Computed values

Within HSE, a BaAu2Si(110) slab (space group I41/amd) (3.8 Å slab) is found to have an electron affinity of 3.10 eV. Within r²SCAN, a neutral F interstitial in BN (space group F-43m) (54-atom cell, B-rich) is found to have a formation energy of 9.97 eV. Within GGA-PBEsol, a Sc3C(11-20) slab (space group R-3m) (9.8 Å slab) is found to have a work function of 3.09 eV. Within PET-MAD-S 1.6 (machine-learned potential), a Mg2Y3In(11-20) slab (space group P-3m1) (10.6 Å slab) is found to have a surface energy of 1.03 J/m2. Within HSE, Zr3TaSi2 (space group Fmm2) is found to have a density of states within about 0.4 eV of the Fermi level of 0.348 states/eV per atom. Ti6V6CrCu2 (space group Fmmm) was studied in optPBE-vdW (remark: doubtful: it includes the strain energy of another functional's geometry), where its formation energy equals -0.02 eV/atom. Within r²SCAN, a V11Ir(001) slab (space group Immm) (6.2 Å slab) is found to have a density of states within about 0.2 eV of the Fermi level of 1.358 states/eV per atom. Within GGA-PBEsol, Cu3AuAg6 (space group C2) (remark: doubtful: the cell and its end members may not have kept one structure) is found to have an energy of mixing from Au2Ag3 and Cu2Ag3 in the Immm structure of 6.024 meV/atom. Within mBEEF, zinc cyanamide (ZnCN2) (space group R-3m) is found to have an electron effective mass of 0.65 m_e. The (110) surface of PdNiZnIn (space group F-43m) (6.5 Å film) was studied in MACE-MPA-0 (machine-learned potential), where its surface energy equals 0.91 J/m2. Ba4AgIn (space group P4/mmm) was studied in SOGGA, where its density of states within about 0.2 eV of the Fermi level equals 1.170 states/eV per atom. Within r2SCAN+D3(BJ)-ATM, HfGaAl (space group P4/nmm) is found to have a volume of 17.1 Å³/atom. A hydrogen-on-oxygen substitution (site 3 of 4) in Ag2CuAsO4 (space group P1) (1 of 16 replaced) was studied in r2SCAN+rVV10 (remark: doubtful: it includes the strain energy of another functional's geometry), where its substitution energy equals 2.16 eV. Within LDA, a neutral native selenium interstitial in Sn2Pt3S2Se8 (space group P3m1) (45-atom supercell, referenced to the pure elements) (remark: doubtful: it includes the strain energy of another functional's geometry) is found to have a formation energy of 1.17 eV. a LuTlPo2(11-20) slab (space group R-3m) (4.4 Å slab) was studied in HSE, where its surface energy equals 0.27 J/m2. Within r²SCAN, a germanium-on-aluminum substitution (next to 6 Al and 8 Ni) in PtNi2CuAl4 (space group P4mm) (1 of 16 replaced) is found to have a substitution energy of 1.26 eV. a Mn2FeAs(110) slab (space group F-43m) (6.0 Å slab) was studied in GGA-PBEsol (remark: doubtful), where its density of states within about 0.2 eV of the Fermi level equals 0.945 states/eV per atom, its spin polarisation near the Fermi level equals 7.66 % and its largest spin moment on one atom equals 2.733 μB. The (001) surface of MgGaAs (space group C2) (15.0 Å film) was studied in GGA-PBEsol, where its surface energy equals 0.37 J/m2. HfU3N4 (space group Pm-3m) was studied in MACE-MPA-0 (machine-learned potential), where its bulk modulus equals 232 GPa. a Fe2CoPt(100) slab (space group I-4m2) (5.4 Å slab) was studied in GGA-PBEsol, where its surface energy equals 2.63 J/m2. Measurements on Na3P (P63/mmc) find a volume of 23.32 Å³/atom (165 K, diffraction). Within PET-OMat-S (machine-learned potential), Na3As-type sodium phosphide is found to have a volume of 23.6 Å³/atom. Within LDA, a NiCu2Al(100) slab (space group I-4m2) (5.4 Å slab) is found to have a calculated band gap of 0.00 eV. Within PET-OMat-S (machine-learned potential), a magnesium-on-bismuth substitution (site 1 of 2) in Bi3Se4 (space group R-3m) (1 of 12 replaced) (remark: doubtful: it includes the strain energy of another functional's geometry) is found to have a substitution energy of -2.07 eV. In the lab, SrZnO2 (Pnma) shows a volume of 13.90 Å³/atom (diffraction). SrZnO2 (space group Cmcm) was studied in GGA-PBEsol, where its volume equals 13.6 Å³/atom.